Calculated properties

Calculations on Al3In3P2N3Sb [Pmm2] ((100) biaxial strain, ε = -0.5%) with MVS yield a DOS within ~0.4 eV of EF of 0.202 states/eV per atom.

With DFT (LDA), we obtain for Co4Ga3Ge [R3] (remark: doubtful: it includes the strain energy of another functional's geometry) a ΔEf of -0.3 eV atom⁻¹.

With DFT-PBEsol, we obtain for Sr2UCdO6 [Fm-3m] (remark: without LO-TO splitting) an ω_max(Γ) of 792 1/cm.

With RPA@r2SCAN, we obtain for MgTiF6 [R-3] (remark: doubtful: it includes the strain energy of another functional's geometry) a ΔEf of -3.6 eV atom⁻¹.

Calculations on PdAu5Cu4 [Cmmm] with DFT (r2SCAN) yield a ΔEf of -0.1 eV atom⁻¹.

With LAK, we obtain for Li5NBr2 [Immm] a ΔEf of -1.2 eV atom⁻¹.

With WC, we obtain for B6NP4As [P3m1] a theoretical band gap of 0.2 eV.

Calculations on CaMn7O12 [Im-3] with DFT-PBEsol (remark: not the ground state) yield a V/N of 10 Å³ per atom. Measurements on CaMn7O12 (R-3) find a volume of 9.98 Å³/atom (diffraction).

With r2SCAN+D3(BJ), we obtain for Bi2Sb2S3 [R-3m] a ΔEf of -0.3 eV atom⁻¹.

Calculations on SrCaTi4O10 [P1] (-2% biaxial strain in the (100) plane) with DFT-PBEsol yield an E_strained − E_unstrained of 6.536 meV/atom and an average in-plane normal stress (+ tensile, − compressive) of -3.856 GPa.

With SG4, we obtain for MgNb2O5 [Cmcm] a V/N of 12 Å³ per atom.

Calculations on AgBaCoH6 [F-43m] with WC yield a V/N of 11 Å³ per atom.

Calculations on HfGe2SiO8 [Pmmn] with TPSS yield an effective mass of electrons of 0.31 m₀.

Calculations on TaW3S5Se3 [Cm] ((100) biaxial strain, ε = +2%) with rev-vdW-DF2 yield a V/N of 20 Å³ per atom.

With hybrid DFT (HSE06), we obtain for Ag3LaGa2O6 [C2/m] (+1% strain applied along the [100] axis) a theoretical band gap of 2.2 eV.

Calculations on Cl [Cmce] (at 3 GPa) with RS-DDH yield a theoretical lowest direct band-gap energy E_dir of 4.929 eV.

With DFT (LDA), we obtain for Nb2MnFeIr2Al2 [P-4m2] ((001) biaxial strain, ε = -0.75%) a theoretical band gap of 0.0 eV.

With PBEsol+DMFT, we obtain for WCoNi6 [Fmmm] a maximum dynamically screened moment of a d shell in the paramagnetic state of 0.581 Bohr magnetons, a largest equal-time local magnetic moment of any d shell of 1.530 Bohr magnetons and a quasiparticle mass enhancement of 1.747.

Calculations on C18H12P4 [P-1] (2 GPa) with rev-vdW-DF2 yield a theoretical band gap of 0.5 eV.

With DFT (r2SCAN), we obtain for AgScInAl [Pmmm] (+1.5% strain applied along the [010] axis) a DOS within ~0.2 eV of EF of 0.497 states/eV per atom, an avg. Fermi velocity vF of 6.466 10⁵ m/s, an E_strained − E_unstrained of 1.401 meV/atom and a uniaxial stress (tension positive) of 1.618 GPa.

With TM, we obtain for NbSn3S2Se6 [P2/m] (-1.5% strain applied along the [001] axis) a DOS within ~0.4 eV of EF of 0.257 states/eV per atom.

Calculations on VNiSi [P-62m] with DFT-PBEsol (remark: not the ground state) yield a ΔEf of -0.6 eV atom⁻¹.

With PET-OMat-S (machine-learned potential), we obtain for Au5InS4 [P-1] a ΔEf of -0.1 eV atom⁻¹.

With HSE06+D3, we obtain for C2H12Ga2N2 [P2_1/c] a theoretical lowest direct band-gap energy E_dir of 6.118 eV.